Task: estimate the HISS result for CuAl2-type In₂Ag (under 1 GPa) (remark: without LO-TO splitting).
Answer: maximum zone-center phonon frequency (no LO-TO splitting) 189 1/cm

Q: What does MACE-MPA-0 (machine-learned potential) give for BaSr3Mg2Sb4 (Cm) (remark: without LO-TO splitting)?
A: The maximum zone-center phonon frequency (no LO-TO splitting) is 223 1/cm.

Q: What does PBEsol give for WCd₃N₄ (I-42m, No. 121) (remark: without LO-TO splitting)?
A: The maximum zone-center phonon frequency (no LO-TO splitting) is 871 1/cm.

Q: What does HSE06 give for Nb₂Ta₂CN (P-3m1, No. 164) (remark: without LO-TO splitting)?
A: The maximum zone-center phonon frequency (no LO-TO splitting) is 672 1/cm.

Q: What does HSE06 give for PdRaBr₆ (R-3m, No. 166) (remark: without LO-TO splitting)?
A: The maximum zone-center phonon frequency (no LO-TO splitting) is 248 1/cm.

Q: What does HSE06 give for GdScO3 (Pnma) (remark: without LO-TO splitting)?
A: The maximum zone-center phonon frequency (no LO-TO splitting) is 669 1/cm.
In the lab, GdScO3 (Pnma) shows a highest zone-centre phonon of 669 cm⁻¹ (single crystal, polarized Raman scattering at room temperature).

Task: estimate the PBEsol result for Al₃Ga₂P₄As (Imm2, No. 44) ((010)-plane biaxial strain: +1.2%) (remark: without LO-TO splitting).
Answer: maximum zone-center phonon frequency (no LO-TO splitting) 451 1/cm

Q: What does r²SCAN give for Hf3TiO8 (I-42m) (remark: without LO-TO splitting)?
A: The maximum zone-center phonon frequency (no LO-TO splitting) is 755 1/cm.

Task: estimate the HSE06 result for ZnAg₂Au (P4/mmm, No. 123) (keeping the AuCu₂Zn lattice) (remark: without LO-TO splitting).
Answer: maximum zone-center phonon frequency (no LO-TO splitting) 249 1/cm

Task: estimate the r²SCAN result for Al₃GaN₃As (Pm, No. 6) (uniaxial [100] strain of +1.6%, laterally clamped) (remark: without LO-TO splitting).
Answer: maximum zone-center phonon frequency (no LO-TO splitting) 708 1/cm

Q: What does PBEsol give for AgSc4Zr (P4/mmm) (remark: without LO-TO splitting)?
A: The maximum zone-center phonon frequency (no LO-TO splitting) is 189 1/cm.

Q: What does PET-OMat-S (machine-learned potential) give for AlCr (Cmcm, No. 63) (remark: without LO-TO splitting)?
A: The maximum zone-center phonon frequency (no LO-TO splitting) is 425 1/cm.

Q: What does HSE06 give for IrLa₆O₁₂ (R-3, No. 148) (uniaxial strain ∥ [0001]: +1.6%) (remark: without LO-TO splitting)?
A: The maximum zone-center phonon frequency (no LO-TO splitting) is 694 1/cm.

Task: estimate the PBEsol result for Sn₂AuCa₃ (P4/mmm, No. 123) (remark: without LO-TO splitting).
Answer: maximum zone-center phonon frequency (no LO-TO splitting) 191 1/cm

Task: estimate the MACE-MPA-0 (machine-learned potential) result for Na2TiTeO6 (R3) (-0.8% biaxial strain in the (0001) plane) (remark: without LO-TO splitting).
Answer: maximum zone-center phonon frequency (no LO-TO splitting) 668 1/cm

Q: What does PBEsol give for Hg₄SiGe₃Te₄ (P3m1, No. 156) ((0001)-plane biaxial strain: -2.25%, cell clamped out of plane) (remark: without LO-TO splitting)?
A: The maximum zone-center phonon frequency (no LO-TO splitting) is 240 1/cm.

Task: estimate the r²SCAN result for AuSbAs (P3m1, No. 156) (remark: without LO-TO splitting).
Answer: maximum zone-center phonon frequency (no LO-TO splitting) 133 1/cm

Task: estimate the HSE06 result for ordered Cd₀.₅Mg₀.₅S (P4/mmm, No. 123) (remark: without LO-TO splitting).
Answer: maximum zone-center phonon frequency (no LO-TO splitting) 275 1/cm

Q: What does PBEsol give for In₂Pt₂LaB (P4/mmm, No. 123) (remark: without LO-TO splitting)?
A: The maximum zone-center phonon frequency (no LO-TO splitting) is 350 1/cm.

Task: estimate the PBEsol+D3(BJ)-ATM result for chalcopyrite magnesium silicon arsenide (under 2 GPa) (remark: without LO-TO splitting).
Answer: maximum zone-center phonon frequency (no LO-TO splitting) 415 1/cm

Q: What does HSE06 give for W₂Ti₂N₃ (I4/mmm, No. 139) (remark: without LO-TO splitting)?
A: The maximum zone-center phonon frequency (no LO-TO splitting) is 716 1/cm.

Task: estimate the r²SCAN result for Ni₄PdCo (P3m1, No. 156) (uniaxial strain ∥ [11-20]: +2.4%) (remark: without LO-TO splitting).
Answer: maximum zone-center phonon frequency (no LO-TO splitting) 286 1/cm

Q: What does PET-OMAD-S (machine-learned potential) give for Mo₂LaSi₂C (P4/mmm, No. 123) (remark: without LO-TO splitting)?
A: The maximum zone-center phonon frequency (no LO-TO splitting) is 583 1/cm.

Q: What does HSE06 give for CoZnSb (F-43m) (remark: without LO-TO splitting)?
A: The maximum zone-center phonon frequency (no LO-TO splitting) is 229 1/cm.